DFT results

With DFT-PBEsol, we obtain for Li3Ag (Fm-3m, No. 225) a density of 3.310 g cm⁻³, a mean distance to the closest neighbouring atom of 2.757 angstrom, a lattice constant a of 6.368 angstrom and an average distance from the Ag site to its 8 nearest neighbors of 2.757 angstrom. In the lab, it shows a = 6.515 Å (X-ray powder diffraction). Calculations on GeSi5N8 (Pm) (+2% uniaxial strain along [010], other dimensions held) with HSE06@PBE yield a theoretical energy gap of 5.1 eV. Calculations on Zn3AlGaO6 (R3m, No. 160) with DFT-PBE yield a volume per atom of 11 Å^3/atom. Calculations on SbBiSe2Te (R3m, No. 160) with DFT-HSE06 (remark: doubtful: the step to a band edge, which was taken from another method's bands, may not hold here) yield a theoretical energy gap of 0.2 eV. When SbBiSe2Te (alloy, R-3m) is measured, the band gap is 0.26 eV (5 K, onset of infrared transmittance). Calculations on Mn3Al (Fm-3m, No. 225) with DFT-PBE (remark: not the ground state) yield a volume per atom of 12 Å^3/atom. Calculations on TiTaSi2 (Pmm2, No. 25) with DFT-PBE (remark: doubtful: it includes the strain energy of another functional's geometry) yield a formation enthalpy of -0.4 eV per atom. With DFT-r2SCAN, we obtain for SiO2 (silicon(IV) oxide) (Pccn, No. 56) a lattice constant a of 4.714 angstrom, a b-axis lattice constant of 8.065 angstrom, a unit-cell parameter c of 8.588 angstrom, a density of 2.445 g cm⁻³, a mean distance to the closest neighbouring atom of 1.608 angstrom and a shortest center-to-vertex distance in the Si coordination polyhedron of 1.601 angstrom. When SiO2 (tridymite, orthorhombic) is measured, the density is 2.27 g/cm³. Calculations on TiRu3Al6 (Amm2, No. 38) with DFT-r2SCAN yield a lattice constant a of 4.354 angstrom, a b-axis lattice constant of 4.352 angstrom, a unit-cell parameter c of 14.87 angstrom, a density of 6.049 g cm⁻³, a mean distance to the closest neighbouring atom of 2.567 angstrom and a shortest center-to-vertex distance in the Al coordination polyhedron of 2.507 angstrom. Calculations on monoclinic zirconium(IV) oxide (P21/c, No. 14) (+2% [001] uniaxial strain) with DFT-PBEsol yield an E_strained − E_unstrained of 2.500 meV/atom and a tension-positive uniaxial stress of 3.915 GPa. With r2SCAN+D3(BJ), we obtain for VMo3Te2S6 (Pm) (+1.6% uniaxial strain along [100], other dimensions held) a mean distance to the closest neighbouring atom of 2.440 angstrom, a shortest center-to-vertex distance in the S coordination polyhedron of 2.319 angstrom and a maximum distance from S to its first-shell neighbors of 2.589 angstrom. Calculations on Fe2CuNi5 (Pmmm, No. 47) ((001) plane strained biaxially by +0.5%) with DFT-r2SCAN yield a net magnetization of 1.2 μ_B/atom. With DFT (LDA), we obtain for SiAl2 (P-3m1, No. 164) (at the lattice parameters of GaAl2) an average DOS within approximately ±0.2 eV of the Fermi level of 0.434 states/eV per atom. With SevenNet-0 (machine-learned potential), we obtain for ordered CoGe0.4Si0.6 (P4/mmm, No. 123) ((001) plane strained biaxially by +1.5%) a volume per atom of 12 Å^3/atom. Calculations on Ni3Cu2Al5 (P4/mmm, No. 123) (-3% [110] uniaxial strain) with DFT-PBEsol yield a volume per atom of 12 Å^3/atom. With DFT (LDA), we obtain for ZnSiN2 (P3m1) (remark: without LO-TO splitting) a highest-frequency Γ mode without LO–TO splitting of 1012 1/cm. Calculations on ordered Hf0.75Ti0.25O2 (Pmmm, No. 47) with DFT (LDA) yield a volume per atom of 11 Å^3/atom.